Formula & Space group & System & Functional & Remark & Result & measured \\
\hline
inverse spinel nickel ferrite & Imma, #74 & - & GGA-PBEsol & - & isotropic shear modulus 59.7 GPa; isotropic Young's modulus 162 GPa; isotropic Poisson's ratio 0.358 & NiFe2O4 (Fd-3m): Young's modulus = 180 GPa, Poisson's ratio = 0.327 (polycrystal, 298 K); NiFe2O4 (trevorite, Fd-3m): shear modulus = 71.3 GPa (ultrasonic) \\
AlTi$_2$N MAX phase & - & - & RPBE & - & isotropic shear modulus 114 GPa; isotropic Young's modulus 272 GPa; isotropic Poisson's ratio 0.194; elastic constant C11 298 GPa; elastic constant C12 63.4 GPa; elastic constant C13 84.0 GPa & shear modulus = 112 GPa (ultrasonic pulse echo), Young's modulus = 277 GPa (ultrasonic pulse echo), Poisson's ratio = 0.18 (MAX phase, hexagonal) \\
Sn$_2$RbBr$_5$ & I4/mcm, #140 & - & B3LYP & - & lattice constant a 8.908 Å; lattice constant c 15.582 Å & a = 8.433, c = 14.735 Å (tetragonal, (NH4)Pb2Br5 type, 295 K, neutron powder diffraction) \\
pyrite-type RuS2 & Pa-3 & on the r2SCAN structure & B3LYP & - & calculated band gap 2.15 eV & band gap = 1.3 eV \\
CdO & Fm-3m & - & r²SCAN & - & lattice constant a 4.706 Å & a = 4.69 Å (sodium chloride structure, 298 K) \\
antifluorite potassium telluride & - & on the r2SCAN+rVV10 structure & r²SCAN0 & - & calculated least direct gap 3.90 eV & - \\
CeVO4 & I41/amd & - & r²SCAN+D3 & - & elastic constant C33 289 GPa; elastic constant C44 39.2 GPa; elastic constant C66 7.1 GPa & - \\
CTGS & P321, #150 & - & HSE & - & electronic permittivity 3.13 & - \\
KAsSe$_2$ & Cc, #9 & - & revPBE & - & formation energy -0.61 eV/atom & - \\
ottemannite Sn2S3 & Pnma & - & B3LYP & it relaxed far from the starting structure & lattice constant a 9.800 Å; lattice constant b 3.818 Å; lattice constant c 15.653 Å & a = 8.864, b = 3.747, c = 14.02 Å (diffraction, on the paper's own axes) \\
monticellite (CaMgSiO4) & Pnma & - & r²SCAN, Reuss's bound at 300 K & - & bulk modulus 104 GPa & bulk modulus = 113 GPa (olivine, single crystal, 300 K, isothermal, K' fixed at 4, natural sample with minor Fe, high-pressure X-ray diffraction) \\
Tl3AsS4 & Pnma & on the r2SCAN+rVV10 structure & r²SCANh & - & calculated band gap 2.24 eV & band gap = 1.8 eV \\
tin selenohypodiphosphate & P2$_1$/c, #14 & - & r²SCAN, corrected for spin-orbit coupling & it relaxed far from the starting structure & calculated band gap 1.51 eV & band gap = 1.73 eV (single crystal) \\
β-brass (ZnCu) & - & - & rev-vdW-DF2 & - & lattice constant a 2.944 Å & a = 2.945 Å (CsCl type) \\
Sr4V2O4(Se2O5)(SeO3)4 & Fdd2 & - & HSE & - & volume 15.6 Å³/atom & volume = 14.90 Å³/atom (296 K, diffraction) \\
spinel zinc thiochromite & Fd$\bar{3}$m, #227 & - & HSE & - & isotropic shear modulus 46.8 GPa; isotropic Young's modulus 121 GPa; isotropic Poisson's ratio 0.289; elastic constant C11 144 GPa; elastic constant C12 71.6 GPa; elastic constant C13 71.6 GPa & - \\
marcasite-type iron diselenide & - & - & revPBE & - & longitudinal speed of sound 5.74 km/s; transverse speed of sound 3.56 km/s; Debye temperature 454 K & Debye temperature = 366 K (calorimetric, low-temperature limit) \\
YPtSb & F-43m & - & r²SCAN+rVV10, corrected for spin-orbit coupling & - & formation energy -1.32 eV/atom & - \\
chalcopyrite copper gallium sulfide & - & - & HSEsol & - & volume 18.3 Å³/atom & volume = 18.72 Å³/atom (diffraction) \\
M'-type yttrium tantalate & - & - & optB86b-vdW & - & formation energy -3.47 eV/atom & formation enthalpy = -2067 kJ/mol, or -3.571 eV/atom (M' monoclinic, powder, 298 K, oxide melt solution calorimetry with literature oxide enthalpies) \\
scheelite-type zirconium germanate & - & - & vdW-DF2 & - & formation energy -2.73 eV/atom & - \\
chalcopyrite copper indium sulfide & - & - & r²SCAN+rVV10 & without LO-TO splitting & highest zone-center phonon frequency 326 cm-1 & highest zone-centre phonon = 328 cm⁻¹ (infrared spectroscopy) \\
lacunar spinel GaV4Se8 & F-43m & - & B3LYP & - & calculated least direct gap 1.29 eV & band gap = 0.17 eV (cubic lacunar spinel, single crystal, 300 K, infrared reflectivity) \\
tetragonal CsO2 & I4/mmm & - & LDA & - & net magnetic moment 0.33 μB/atom & - \\